Calculated properties

Within DFT (PBEsol), MgHfZr₂ [Pmm2, #25] is found to have a ΔEf of 0.09 eV/atom.
Ni₂AuSn [Cmcm, #63] (+1.2% strain applied along the [100] axis) was studied in DFT (PBEsol), where its volume per atom equals 14.3 Å3/atom.
In₂AlAs₂Sb [Imm2, #44] (+2.4% strain applied along the [001] axis) was studied in hybrid DFT (HSE06), where its calculated bandgap equals 0.56 eV.
Within optB88-vdW, theta-TaN [P-6m2] is found to have a N(EF) of 0.032 states/eV per atom.
Within DFT (r2SCAN), In₂AlAs₂P [P3m1, #156] (external pressure of 3 GPa) is found to have a volume per atom of 24.6 Å3/atom.
In experiments on LaGa2 (P6/mmm), a = 4.33, c = 4.4 Å (C32). LaGa₂ [P6/mmm, #191] was studied in DFT (PBEsol), where its density equals 6.620 g/cc, its mean nearest-neighbour (NN) spacing equals 2.755 angstrom, its unit-cell parameter a equals 4.295 angstrom, its length of lattice vector c equals 4.371 angstrom and its ⟨d⟩ from the Ga site to its 3 NNs equals 2.480 angstrom.
Experiment gives SnO2 (P42/mnm) an electronic permittivity of 4.05 (average over crystal directions). Experiment gives SnO2 (cassiterite (rutile), P42/mnm) a size of the birefringence of 0.097 (at 589 nm). Experiment gives SnO2 (cassiterite, P42/mnm) a refractive index of 2.03 (at 589 nm, mean index, natural mineral). SnO₂ [I4̄2d, #122] was studied in r²SCAN+D3(BJ)-ATM, where its minimum optical phonon frequency ω_min at the Γ point (imaginary modes negative) equals 119.5 1/cm, its ⟨ε∞⟩ equals 2.806, its direction-averaged n(0) equals 1.675 and its signed birefringence (nε − nω) equals -0.012.
Within DFT (PBE), LiAgH₂ [Pmn2₁, #31] is found to have a directional harmonic mean hole mass ⟨1/mh*⟩⁻¹ of 0.394 mₑ.
Ti3NbSi4 [Pmmm] was studied in PET-OMAD-S (machine-learned potential) (remark: without LO-TO splitting), where its highest phonon wavenumber at q = 0 (without LO–TO splitting) equals 389 1/cm.
Within AM05, In₃Al₂P₅ [I4̄m2, #119] is found to have a directional harmonic mean hole mass ⟨1/mh*⟩⁻¹ of 0.239 mₑ.
Within DFT (PBEsol), W2Ti2Si3Ge [Pm] is found to have a volume per atom of 14.8 Å3/atom.
In experiments on HfO2 (P21/c), the volume is 11.53 Å³/atom (diffraction). rutile HfO2 [P42/mnm] (started as Imma) was studied in DFT (PBE), where its volume per atom equals 12.8 Å3/atom.
As measured, ZrO2 (tetragonal, P42/nmc) has a smallest direct gap of 5.87 eV (film, nanostructure, 5 nm layers in Al2O3 nanolaminate, Al2O3 absorption subtracted, optical transmission and reflection). ZrO2 [P42/nmc] was studied in GW (G₀W₀@PBE), where its calculated Eg (direct) equals 5.640 eV.
Within DFT (r2SCAN), Hf2Nb2Mo2C5 [Cm] (-0.8% biaxial strain in the (001) plane) is found to have a volume per atom of 12.1 Å3/atom.
Within DFT (PBE), Ba₂InNbO₆ [P4/mmm, #123] (ε_biax = +0.5% in the (001) plane) is found to have a unit-cell parameter a of 4.190 angstrom, a length of lattice vector c of 8.492 angstrom, a density of 6.441 g/cc, a mean nearest-neighbour (NN) spacing of 2.204 angstrom, a distance from indium to the closest atom in its first coordination shell of 2.095 angstrom and a longest In–neighbour distance in the first coordination sphere of 2.310 angstrom.
Within DFT (r2SCAN), a 2D form of Bi₂SeTe₂ is found to have a calculated Eg (direct) of 1.490 eV.
Within DFT (PBE), NaCrP₂S₇ [C2, #5] is found to have a volume per atom of 24.9 Å3/atom.
Within DFT (PBE), LuAlTa2O8 [P2] is found to have a calculated bandgap of 3.62 eV.
Mg₂SeTe [Pmn2₁, #31] was studied in DFT (PBEsol), where its Debye temperature ΘD from the average sound velocity equals 203.5 K.
Within DFT (r2SCAN), Au₂Cu₂In [P3m1, #156] is found to have an electronic DOS in a window of about ±0.2 eV centered on the Fermi energy of 0.274 states/eV per atom.
Within DFT (PBE), SiO₂ [I4̄, #82] (ε_biax = -0.75% in the (110) plane) is found to have a ΔE vs. the undeformed cell of 0.599 meV/atom and an average in-plane stress (tensile positive) of -0.491 GPa.
Within DFT (LDA), Ta2HfW2C5 [C2/m] (remark: doubtful: it includes the strain energy of another functional's geometry) is found to have a ΔEf of -0.43 eV/atom.
Within PBEsol0, Cd₄S₃Se [Pmm2, #25] (ε_biax = +0.8% in the (001) plane) is found to have a calculated bandgap of 2.19 eV.
ZrHf2SSe5 [P3m1] was studied in r²SCAN+rVV10 (remark: without LO-TO splitting), where its highest phonon wavenumber at q = 0 (without LO–TO splitting) equals 303 1/cm.
Sn7Si9 [R3m] (-1.5% biaxial strain in the (0001) plane) was studied in GFN1-xTB (tight binding), where its ΔE vs. the undeformed cell equals 3.279 meV/atom and its average in-plane stress (tensile positive) equals -1.385 GPa.
Within MACE-MPA-0 (machine-learned potential), Pt2Si3 [P63/mmc] (-0.8% biaxial strain in the (0001) plane) is found to have a ΔE vs. the undeformed cell of 1.773 meV/atom and an average in-plane stress (tensile positive) of -2.222 GPa.
Zr₂SSe₃ [C2, #5] was studied in MACE-MPA-0 (machine-learned potential), where its ΔEf equals -1.07 eV/atom.
Within DFT (PBEsol), KYS2 [R-3m] is found to have an electron band mass of 0.54 mₑ.
SrAl₂ZrO₆ [R32, #155] was studied in DFT (r2SCAN), where its calculated bandgap equals 3.95 eV.
Within DFT (PBEsol), MgZn₂O₃ [C2/m, #12] (ε_biax = +0.75% in the (001) plane) is found to have a longest O–neighbour distance in the first coordination sphere of 2.154 angstrom and an εzz (z normal to the (001) plane) of -0.529 %.
Within DFT (LDA), RuCoAl₂ [P4/mmm, #123] (+2% strain applied along the [110] axis) is found to have a calculated bandgap of 0.00 eV.
W₄MoN₅ [Cm, #8] (+2% strain applied along the [100] axis) was studied in PET-MAD-S 1.6 (machine-learned potential), where its volume per atom equals 10.2 Å3/atom.